Simulation summary

PET-MAD-S 1.6+D3(BJ) (machine-learned potential) predicts that C1 F4 [C2/c, #15] has an average volume per atom of 11.8 A^3/atom. Experiment gives it a volume of 13.28 Å³/atom (diffraction).
hybrid DFT (HSE06) gives C4 Mn1 N1 S5 [C2/c, #15] (at 1 GPa) a CBM effective mass of 1.91 mₑ.
HSE06+D3(BJ) predicts that ZnBrI [P63mc] (at 4 GPa) has a calculated energy band gap of 2.68 eV.
optB88-vdW gives Au3 Sc4 Zn1 [P4/mmm, #123] a ΔE$_{f}$ of -0.75 eV atom⁻¹.
vdW-DF-cx predicts that Ag1 Hf4 In3 [I4/mmm, #139] has an electronic density of states near the Fermi level (within about 0.2 eV) of 0.773 states/eV per atom.
MACE-MPA-0 (machine-learned potential) predicts that C2 Nb3 P2 Ti1 [P3m1, #156] has a G$_{Hill}$ of 129.8 GPa, a Hill Young's modulus E$_{H}$ of 328.1 GPa, a single-crystal elastic constant C11 of 372.4 GPa, a single-crystal elastic constant C12 of 128.0 GPa, a single-crystal elastic constant C13 of 176.3 GPa and a single-crystal elastic constant C33 of 377.4 GPa.
rVV10 gives NbWZr2S8 [P3m1] (at 0.5 GPa) an electronic density of states near the Fermi level (within about 0.4 eV) of 0.362 states/eV per atom.
PET-OMAD-S (machine-learned potential) predicts that C3 Ge7 [Cm, #8] has a lowest Γ-point phonon frequency excluding acoustic modes (imaginary reported as negative) of 67.84 cm⁻¹.
hybrid DFT (HSE06) predicts that Al2 Cu1 Ni1 [P4/mmm, #123] (+2% biaxial strain in the (001) plane) has an average volume per atom of 12.7 A^3/atom.
DFT (PBEsol) gives Cr6 Ga1 P1 [Pm$\bar{3}$, #200] an electronic density of states near the Fermi level (within about 0.2 eV) of 0.651 states/eV per atom, a G$_{Hill}$ of 150.4 GPa, a Hill Young's modulus E$_{H}$ of 378.3 GPa, a single-crystal elastic constant C11 of 485.6 GPa, a single-crystal elastic constant C12 of 146.8 GPa and a single-crystal elastic constant C44 of 139.0 GPa.
r2SCAN+rVV10 gives Cu1 S2 Se1 Si1 [C2/m, #12] (+2.4% biaxial strain in the (001) plane) an average volume per atom of 21.2 A^3/atom.
HSE12 gives Ni2 O6 Ta1 V1 [R3, #146] an average volume per atom of 10.4 A^3/atom.